Computed values

- hcp Pd (space group P6_3/mmc): PET-OMat-S (machine-learned potential) average volume per atom 15 Å^3/atom; vs observed: Pd (Fm-3m): volume 14.75 Å³/atom (diffraction)
- rhombohedral TaNbCN (space group R3m): DFT (PBEsol) average volume per atom 11 Å^3/atom
- C (space group R-3m): rVV10 average volume per atom 9 Å^3/atom; vs observed: C (Fd-3m): volume 5.67 Å³/atom (diffraction)
- orthorhombic Ga3As2Sb (space group Imm2): SevenNet-l3i5 (machine-learned potential) average volume per atom 26 Å^3/atom
- trigonal TiS2 (space group P-3m1): rev-vdW-DF2 average volume per atom 19 Å^3/atom; vs observed: volume 19.14 Å³/atom (diffraction)
- monoclinic TaWMoP3 (space group Pm): DFT (PBE) average volume per atom 15 Å^3/atom
- monoclinic TaWTi6C8 (space group P2/m): rev-vdW-DF2 average volume per atom 10 Å^3/atom
- AlGaPAs (space group Pm): PET-OMAD-S (machine-learned potential) average volume per atom 22 Å^3/atom
- tetragonal Zr4CAs4 (space group I4/mmm): PET-OMAD-S (machine-learned potential) average volume per atom 26 Å^3/atom
- orthorhombic RuTiO4 (space group Cmmm): CHGNet 0.3.0 (machine-learned potential) average volume per atom 11 Å^3/atom
- InAl6 (space group C2/m): PET-OMAD-S (machine-learned potential) average volume per atom 18 Å^3/atom
- rhombohedral ScGaO3 (space group R32): DFT (PBE) average volume per atom 11 Å^3/atom